compound  symmetry  system  method  remark  result  experimental value
Eu3FeO  Pm-3m  on the lattice of Eu3GaO  DFT (PBE)  -  largest spin moment on one atom 6.522 μB  -
tetragonal Hf₃TiO₈  P-4m2, tetragonal  -  SCAN  doubtful: it includes the strain energy of another functional's geometry  formation energy -3.7 eV per atom  -
Sr2TiNbO6  P4/mmm  -  DFT (PBEsol)  -  formation energy -3.1 eV per atom  -
trigonal Ta₅W₅N₁₂  P321, trigonal  +3% shear strain between [11-20] and [1-100]  DFT (PBEsol)  -  density of states within about 0.4 eV of the Fermi level 0.331 states/eV per atom; energy relative to the unstrained cell 2.386 meV/atom; shear stress 3.488 GPa  -
SnGeSe₂  -  isolated sheet  DFT (PBEsol)  doubtful: the k-points may have missed a band edge, or a crossing of bands  mean electron effective mass 1.27 electron masses  -
In5GaSbPAs4  Pm  -  PET-OMat-S (machine-learned potential)  -  volume 29 Å³ per atom  -
monoclinic Ta₂TiVC₄  C2/m, monoclinic  -1.2% uniaxial strain along [010]  PET-OMAD-S (machine-learned potential)  -  volume 10 Å³ per atom  -
α-titanium  -  -  DFT (PBEsol)  -  lattice constant a 2.901 Å; lattice constant c 4.588 Å; density 4.755 g/cm³; mean distance to the nearest neighbour 2.840 Å; shortest distance from Ti to another atom 2.840 Å  a = 2.95, c = 4.683 Å (α, hcp, commercially pure), density = 4.5 g/cm³ (α, hexagonal)
monoclinic SnZnGe₂N₄  Cm, monoclinic  -  GLLB-SC  -  calculated smallest direct gap 1.323 eV  -
TaNbO5  P2/m  +2.25% biaxial strain in the (001) plane, other dimensions held  HSE06@PBE  -  calculated smallest direct gap 4.439 eV  -
cubic RhAl₃  Pm-3m, cubic  -  DFT (PBEsol)  -  bulk modulus 146 GPa  -
AlB2  P6/mmm  -3% biaxial strain in the (0001) plane  r2SCAN meta-GGA  -  density of states within about 0.2 eV of the Fermi level 0.118 states/eV per atom; energy relative to the unstrained cell 34.18 meV/atom; mean in-plane stress, positive in tension -22.39 GPa  -
orthorhombic Pb₂HfTiO₆  Imm2, orthorhombic  -  r2SCAN meta-GGA  -  calculated smallest direct gap 3.154 eV  -
HfSiC2  P63mc  -  DFT-LDA  -  volume 13 Å³ per atom  -
trigonal In₃GaTe₂Se₂  P3m1, trigonal  -2.4% biaxial strain in the (0001) plane  PBE+D3(BJ)  doubtful: the gap is so narrow that the bands may be inverted  mean electron effective mass 0.06 electron masses  -
rhombohedral lithium niobate  R3c, rhombohedral  -  DFT-LDA  -  volume 10 Å³ per atom  volume = 10.62 Å³/atom (293 K, diffraction)
BiSb₃Se₄Te₂  -  isolated sheet, +0.8% biaxial strain in its plane  DFT (PBE)  -  energy relative to the unstrained cell 0.858 meV/atom; mean in-plane stress, positive in tension 0.571 N/m  -
B20 RhSi  P213  -  DFT-LDA  -  volume 13 Å³ per atom  RhSi (P21/c): volume = 13.04 Å³/atom (diffraction)
Rb2AgMnF6  Fm-3m  -  optB86b-vdW  -  density of states within about 0.2 eV of the Fermi level 0.219 states/eV per atom; spin polarisation near the Fermi level 100 %; largest spin moment on one atom 3.718 μB  -
A-type yttrium oxide  P-3m1, trigonal  -  SCAN  -  calculated smallest direct gap 5.018 eV  Y2O3 (Ia-3): band gap = 5.6 eV (approximate)
orthorhombic GeSi₃O₈  Immm, orthorhombic  -4.5% uniaxial strain along [010]  PET-OMat-S (machine-learned potential)  -  energy relative to the unstrained cell 28.40 meV/atom; uniaxial stress, positive in tension -25.32 GPa  -
orthorhombic CaLaCrO₄  Cmcm, orthorhombic  -  PBE+U  -  net magnetic moment 0.0 μB per atom  -
beta-Ge3N4  P63/m  +0.75% uniaxial strain along [1-100]  DFT (PBEsol)  -  volume 12 Å³ per atom  -
Al4TeSe2S  -  sheet, +3% biaxial strain in its plane  CHGNet 0.3.0+D3(BJ) (machine-learned potential)  -  lowest optical phonon at the zone centre (negative if imaginary) -36.16 cm⁻¹  -
ZrMoS3Te  P3m1  -  DFT-LDA  -  volume 20 Å³ per atom  -
trigonal Cu₂InGaO₄  P-3m1, trigonal  -  DFT (PBE)  -  volume 13 Å³ per atom  -
monoclinic Al₂Ga₂PAs₃  Pm, monoclinic  -  DFT (PBEsol)  -  mean distance from the Al site to its 4 nearest neighbours 2.441 Å  -
orthorhombic SnWO₅  Pmn2₁, orthorhombic  -  PET-OMAD-S (machine-learned potential)  without LO-TO splitting  highest zone-center phonon frequency 960 cm⁻¹  -
monoclinic Ir₅Ni₂Pt  Pm, monoclinic  at 6 GPa  DFT (PBEsol)  -  density of states within about 0.2 eV of the Fermi level 1.354 states/eV per atom  -
monoclinic MgCu₂TiO₄  C2/m, monoclinic  +3% biaxial strain in the (100) plane  DFT (PBE)  -  mean electron effective mass 1.04 electron masses  -
trigonal InAl₂P₂N  P3m1, trigonal  -  r²SCAN+D3(BJ)-ATM  doubtful: the cell is unstable against strain in DFT  elastic constant C44 39.03 GPa; Poisson's ratio (Hill average) 0.352; Vickers hardness (empirical estimate) 4.837 GPa; longitudinal speed of sound in a polycrystal 6.179 km/s; transverse speed of sound in a polycrystal 2.952 km/s; elastic Debye temperature 374.2 K  -
Y2Sc3AlN6  Cm  -  DFT (PBE)  -  mean distance from the Al site to its 6 nearest neighbours 2.250 Å  -